DFT results

When bromoform (CHBr<sub>3</sub>) [P6<sub>3</sub>, hexagonal] (at 2 GPa) is calculated with PBE0, the theoretical E<sub>g</sub> (direct) is 5.744 eV.
When cadmium diphosphide [Pna2<sub>1</sub>, orthorhombic] (at 4 GPa) is calculated with GLLB-SC, the theoretical E<sub>g</sub> (direct) is 2.762 eV. In experiments on CdP2 (P43212) at ambient pressure, the band gap is 2.02 eV (single crystal, 293 K).
We ran SCAN on C<sub>12</sub>H<sub>12</sub>S<sub>4</sub> [P2<sub>1</sub>/c, monoclinic] (at 8 GPa) and found that its theoretical E<sub>g</sub> (direct) is 0.998 eV.
When UCu2P2O10 [C2/m] is calculated with BEEF-vdW, the theoretical E<sub>g</sub> (direct) is 0.983 eV.
We ran r2SCAN0 on Sr<sub>6</sub>CSeCl<sub>6</sub> [P4/mmm, tetragonal] (on the lattice of Sr6CTeCl6) and found that its theoretical E<sub>g</sub> (direct) is 0.963 eV.
We ran HSE06@PBE on HfWO5 [C2/m] (+1% uniaxial strain along [001], other dimensions held) and found that its theoretical E<sub>g</sub> (direct) is 4.017 eV.
When MgY<sub>2</sub>SiN<sub>4</sub> [I-42m, tetragonal] is calculated with mBJ, the theoretical E<sub>g</sub> (direct) is 3.466 eV.
We ran HSEsol on 2H-molybdenum disulphide [P6<sub>3</sub>/mmc, hexagonal] (at 2 GPa) and found that its theoretical E<sub>g</sub> (direct) is 2.122 eV.